First-principles data

| crystal | space group | case | method | remark | result | observed |
|---|---|---|---|---|---|---|
| IrAgCuGa | F-43m | - | r²SCAN+rVV10+SOC | - | ΔE_f 0.0 eV/atom | - |
| SrCuIn2Sn | I4mm | - | r²SCAN | - | average DOS within approximately ±0.2 eV of the Fermi level 0.241 states/eV per atom; Drude plasma energy ħω_p averaged over directions 4.584 eV; ħω_p,ab 5.260 eV; ħω_p,c 2.773 eV; (ρλ)_avg over directions 22.29 10⁻¹⁶ Ω m²; basal-plane ρλ 17.35 10⁻¹⁶ Ω m² | - |
| ordered In0.75Ga0.25P0.5Sb0.5 | Cm | - | PET-OMat-S+D3(BJ) (machine-learned potential) | - | bulk modulus K 53 GPa | - |
| Ni4InSb | C2/m | fixed Ni4AgSb cell | MACE-MPA-0 (machine-learned potential) | - | lowest Γ-point phonon frequency excluding acoustic modes (imaginary reported as negative) 60.51 1/cm | - |
| LaIr2B2N | I4/mmm | +0.8% [001] uniaxial strain | HSE | - | theoretical E_g 0.0 eV | - |
| Sr3ZnO4 | Cmmm | - | MACE-MPA-0 (machine-learned potential) | - | average volume per atom 16 Å3/atom | - |
| CsHS3 | P21 | - | r²SCAN | - | static ε_r 6 | - |
| Ba2ScAuO4 | P4/mmm | fixed Ba2ScAgO4 cell | r²SCAN0 | - | theoretical E_g 4.0 eV | - |
| ZrTiSb | P4/nmm | - | PET-MAD-S 1.6 (machine-learned potential) | without LO-TO splitting | top zone-centre optical mode 286 1/cm | - |
| B4NPAs2 | P-4m2 | - | TASK | - | theoretical E_g 0.9 eV | - |
| AuInTe4 | C2/m | under biaxial strain of +3% in the (001) plane, other dimensions fixed | PET-OMat-S (machine-learned potential) | without LO-TO splitting | top zone-centre optical mode 176 1/cm | - |
| Si2Ge3C | Cm | - | r²SCAN | - | average volume per atom 17 Å3/atom | - |
| LiScC | F-43m | +1% [111] uniaxial strain | GGA-PBEsol | - | strain energy per atom 0.415 meV/atom; tension-positive uniaxial stress 1.226 GPa | - |
| SrMgAgSn2 | I-4m2 | +3% uniaxial strain along [001] | OFR2 | - | theoretical E_g 0.0 eV | - |
| LaAuGa2 | R-3m | - | r²SCAN | - | ΔE_f -0.7 eV/atom | - |
| BaSnTeO6 | P-6c2 | - | r²SCAN | - | average volume per atom 16 Å3/atom | - |
| AgLiSn2Br6 | R3 | - | r²SCAN+D3(BJ)-ATM | - | m_e* 0.95 mₑ | - |
| Ca4BiTe2I | I4/mmm | - | LDA | - | harmonic mean of the directional hole effective masses 0.332 mₑ; G_H 25.36 GPa; E_VRH 62.54 GPa; C11 96.72 GPa; C12 12.98 GPa | - |
| HfZrMoN2 | R3m | - | HSE | - | theoretical E_g 0.0 eV | - |
| Ag3Al2GaSe6 | P31m | - | HSE | - | ΔE_f -0.6 eV/atom | - |
| KInO2 | R-3m | fixed KLuO2 cell | B3LYP | - | theoretical lowest direct bandgap 3.668 eV | - |
| TlSiO3 | P-31m | - | SevenNet-0 (machine-learned potential) | - | ΔE_f -1.4 eV/atom | - |
| Rb3Sc3TeSe5 | Cm | - | r²SCAN | - | static ε_r 14 | - |
| bismuth selenide chloride (BiSeCl) | P63mc | fixed BiSeBr cell | r²SCAN+D3(BJ) | - | lowest Γ-point phonon frequency excluding acoustic modes (imaginary reported as negative) 13.19 1/cm | - |
| Sr2ScRuO6 | Fm-3m | - | GGA-PBEsol | not the ground state | C44 74.17 GPa; maximum spin magnetic moment on a single atom 1.308 μB; isotropic Poisson ratio (VRH) 0.268; longitudinal sound speed in the polycrystalline material 7.137 km/s; polycrystalline transverse sound velocity 4.017 km/s; Debye temperature from elastic constants 573.2 K | Sr2ScRuO6 (P21/c): ordered moment = 1.97 μB (for Ru, 3 K, neutron powder diffraction) |
| AlB2-type scandium diboride | P6/mmm | - | r²SCAN+D3(BJ) | - | ρλ along the c-axis 12.01 10⁻¹⁶ Ω m² | - |
| ordered Mg0.2Zn0.8O | R-3m | - | LDA | - | m_e* 0.24 mₑ | - |
| WRh | Pmma | - | GGA-PBEsol | - | ΔE_f -0.2 eV/atom | - |
| Ca2HgO2Cl2 | C2/m | - | r²SCAN | doubtful | harmonic mean of the directional hole effective masses 2.086 mₑ | - |
| CoAl7 | Fm-3m | - | PET-OMat-S (machine-learned potential) | - | average volume per atom 15 Å3/atom | - |
| LaFe2Ge2 | I4/mmm | - | PBEsol+DMFT | - | maximum dynamically screened moment of a d shell in the paramagnetic state 0.474 μB; max. instantaneous d moment 1.829 μB; m*/m_band 1.517 | - |
| Sc2RuIn | P4/mmm | at 1.5 gigapascals | AM05 | without LO-TO splitting | top zone-centre optical mode 302 1/cm | - |